First-principles data

1. L10 PtPd (space group P4/mmm): r²SCAN bulk resistivity at room temperature 10 μΩ-cm
2. Nb2O5 (space group C2/m), +1.6% uniaxial strain along [100], other dimensions held: r²SCAN frequency of the lowest Γ-point optical mode (negative values denote imaginary frequencies) 81.25 cm⁻¹, mean electronic dielectric constant ε∞ 3.969, isotropically averaged refractive index n(λ → ∞) 1.992; vs observed: unstrained Nb2O5 (B, C2/c): refractive index 2.64 (at 632.8 nm)
3. BaPt4Cd (space group F-43m, No. 216), -2% (001) biaxial strain: HSE06 (remark: without LO-TO splitting) highest-frequency Γ mode without LO–TO splitting 209 cm⁻¹
4. ordered GeS0.75Se0.25 (space group I4/mmm, No. 139): r2SCAN50+SOC calculated Eg (direct) 1.235 eV
5. MnNiIrSn (space group Pmmm, No. 47): MS-B86bl volume 15 A^3/atom
6. CsRbHOCl (space group P1), +1.5% biaxial strain in the (001) plane, other dimensions held: PBEsol frequency of the lowest Γ-point optical mode (negative values denote imaginary frequencies) 33.97 cm⁻¹
7. MgSiO3 post-perovskite (space group Cmcm), -1% uniaxial strain along [010]: r²SCAN calculated Eg 6.1 eV; vs observed: unstrained MgSiO3 (enstatite, Pbca): band gap 8.8 eV (300 K, normal-incidence specular reflectance)
8. Ge (space group Cmcm, No. 63): HSE06 volume 23 A^3/atom; vs observed: Ge (Fd-3m): volume 22.63 Å³/atom (298 K, diffraction)
9. In2BiSbSe4Te2 (space group Cm): GW (G0W0@r2SCAN) calculated Eg (direct) 0.949 eV
10. CsRbSb2STe3 (space group P1, No. 1): r²SCAN mean electronic dielectric constant ε∞ 6.111, isotropically averaged refractive index n(λ → ∞) 2.472
11. ScAgZn2 (space group Fm-3m, No. 225): SevenNet-l3i5 (machine-learned potential) heat of formation -0.3 eV per atom
12. SrNa2SiS3Se (space group Cm, No. 8): r2SCAN0+SOC volume 23 A^3/atom